First-principles data

Calculations on Rb2Tl2BrCl5 (space group I4mm) with PBEsol+D3(BJ) yield a volume per atom of 33.5 A^3/atom.

Calculations on rock-salt calcium telluride (space group Fm-3m) with LDA yield a volume per atom of 30.2 A^3/atom. As measured, CaTe (Fm-3m) has a volume of 31.93 Å³/atom (diffraction).

Calculations on BaSrF4 (space group R-3m) with PET-MAD-S 1.6 (machine-learned potential) yield a volume per atom of 18.0 A^3/atom.

With HSEsol, we obtain for the Al6C3SeS2(10-10) surface (space group P31m) (15.5 Å thick film) a calculated E_g of 2.25 eV.

Calculations on an Al_i^{0} center in MgInAlO4 (space group R3m) (28 atoms/cell) with PBEsol yield a calculated widest DOS gap near the Fermi level E_F of 2.013 eV and a calculated gap between the highest occupied and lowest unoccupied levels of 0.000 eV.

With LDA, we obtain for the Ru2IrCo(100) surface (space group I4/mmm) (3.7 Å thick film) (remark: doubtful: it includes the strain energy of another functional's geometry) a surface energy γ of 3.56 J/m^2.

Calculations on a Ge_P center (site 1 of 2) in In3P2As (space group P3m1) (with 12.5% germanium) with revPBE (remark: doubtful) yield a net spin magnetization integrated over the cell of 0.000 μ_B and a largest atomic spin magnetic moment of 0.000 μ_B.

With PBEsol, we obtain for Nb2O5 (niobium(V) oxide) (space group Pmmn) a formation enthalpy of -2.76 eV/atom. Experiment gives Nb2O5 (phase not stated) a formation enthalpy of -455.2 kcal/mol, or -2.82 eV/atom (298 K, combustion calorimetry).